DFT results

HSE06 predicts that ScGe2SbSe5 (Cm) has a lattice parameter along the a axis of 12.70 angstrom, a b-axis length of 5.632 angstrom, a c of 8.981 angstrom, a ρ_calc of 5.136 g/cc, a mean NN distance of 2.587 angstrom and an angle β between the conventional lattice vectors a and c of 134.6 degrees.
HSE06 gives Tl3CO3F (P6_3/m) a lattice parameter along the a axis of 7.628 angstrom, a c of 6.291 angstrom, a ρ_calc of 7.250 g/cc, a mean NN distance of 1.950 angstrom and a mean bond length at the Tl site for 8-fold coordination of 2.995 angstrom.
r2SCAN predicts that Mg2IrCu3 (R-3m) has a lattice parameter along the a axis of 4.822 angstrom, a c of 12.93 angstrom, a ρ_calc of 8.259 g/cc, a mean NN distance of 2.576 angstrom and a mean bond length at the Mg site for 16-fold coordination of 2.950 angstrom.
r2SCAN+rVV10 predicts that ordered PbS0.5Te0.5 (R-3m) (at 2 GPa) has a lattice parameter along the a axis of 4.346 angstrom, a c of 21.19 angstrom, a ρ_calc of 8.249 g/cc and a mean NN distance of 3.019 angstrom.
PBEsol predicts that CdZn3Te4 (R3m) has a lattice parameter along the a axis of 4.356 angstrom, a c of 42.94 angstrom, a ρ_calc of 5.782 g/cc, a mean NN distance of 2.646 angstrom, a shortest Zn–neighbor distance in the first coordination shell of 2.621 angstrom and a longest Zn–X distance (X = first-shell neighbor) of 2.652 angstrom.
As measured, InGaS3 (Cmc21) has a = 3.811, b = 19.06, c = 6.194 Å (on the paper's own axes). r2SCAN+D3(BJ) gives InGaS3 (Cmc21) a lattice parameter along the a axis of 3.762 angstrom, a b-axis length of 19.23 angstrom, a c of 6.154 angstrom, a ρ_calc of 4.188 g/cc, a mean NN distance of 2.327 angstrom and a shortest Ga–neighbor distance in the first coordination shell of 2.230 angstrom.
r2SCAN+rVV10 predicts that TaHfTiSe6 (P3m1) has a lattice parameter along the a axis of 3.599 angstrom, a c of 18.53 angstrom, a ρ_calc of 7.040 g/cc and a mean NN distance of 2.604 angstrom.
r2SCAN predicts that PdAu4Sn (C2/m) (+2.25% biaxial strain in the (010) plane) has a lattice parameter along the a axis of 9.847 angstrom, a b-axis length of 4.037 angstrom, a c of 5.789 angstrom, a ρ_calc of 15.57 g/cc, a mean NN distance of 2.851 angstrom and a shortest Pd–neighbor distance in the first coordination shell of 2.868 angstrom.
r2SCAN gives Al3Rh2Mn (P4/mmm) (biaxially strained by +0.75% in the (001) plane) a lattice parameter along the a axis of 2.946 angstrom, a c of 9.297 angstrom, a ρ_calc of 7.032 g/cc, a mean NN distance of 2.587 angstrom, a shortest Mn–neighbor distance in the first coordination shell of 2.635 angstrom and a longest Mn–X distance (X = first-shell neighbor) of 2.635 angstrom.
Experimentally, SO2 (phase not stated) at ambient pressure has a density of 1.9 g/cm³. r2SCAN+D3(BJ) predicts that sulfurous anhydride (SO2) (P2_12_12_1) (at 2 GPa) has a lattice parameter along the a axis of 4.000 angstrom, a b-axis length of 5.436 angstrom, a ρ_calc of 2.367 g/cc, a mean NN distance of 1.442 angstrom, a shortest O–neighbor distance in the first coordination shell of 1.440 angstrom and a longest O–X distance (X = first-shell neighbor) of 1.447 angstrom.
r2SCAN predicts that AcCsTeSe (R3m) (under uniaxial strain of +1% in the [11-20] direction) has a lattice parameter along the a axis of 4.737 angstrom, a c of 26.37 angstrom, a ρ_calc of 5.471 g/cc, a mean NN distance of 3.349 angstrom, a shortest Te–neighbor distance in the first coordination shell of 3.345 angstrom and a longest Te–X distance (X = first-shell neighbor) of 3.352 angstrom.
r2SCAN gives Mo2BaK2O8 (R-3m) (under uniaxial strain of -1% in the [1-100] direction) a lattice parameter along the a axis of 5.961 angstrom, a c of 21.45 angstrom, a ρ_calc of 4.012 g/cc, a mean NN distance of 1.984 angstrom, a shortest K–neighbor distance in the first coordination shell of 2.690 angstrom and a longest K–X distance (X = first-shell neighbor) of 3.126 angstrom.
r2SCAN predicts that AlInSc2N4 (Pm) (biaxially strained by +0.5% in the (010) plane) has a lattice parameter along the a axis of 5.270 angstrom, a b-axis length of 3.419 angstrom, a c of 6.046 angstrom, a ρ_calc of 4.386 g/cc, a mean NN distance of 2.005 angstrom and a shortest In–neighbor distance in the first coordination shell of 2.164 angstrom.
r2SCAN predicts that In4As2NP (Cm) (under uniaxial strain of +2% in the [001] direction) has a lattice parameter along the a axis of 15.09 angstrom, a b-axis length of 4.057 angstrom, a c of 7.207 angstrom, a ρ_calc of 5.583 g/cc, a mean NN distance of 2.398 angstrom and a shortest As–neighbor distance in the first coordination shell of 2.566 angstrom.
PBEsol predicts that AlCo3 (I4/mmm) has a lattice parameter along the a axis of 3.955 angstrom, a c of 5.614 angstrom, a ρ_calc of 7.707 g/cc, a mean NN distance of 2.425 angstrom and a mean bond length at the Al site for 8-fold coordination of 2.425 angstrom.
r2SCAN predicts that Al2GeTe (I-42d) has a lattice parameter along the a axis of 5.983 angstrom, a c of 11.96 angstrom, a ρ_calc of 3.944 g/cc, a mean NN distance of 2.524 angstrom, a shortest Al–neighbor distance in the first coordination shell of 2.450 angstrom and a longest Al–X distance (X = first-shell neighbor) of 2.748 angstrom.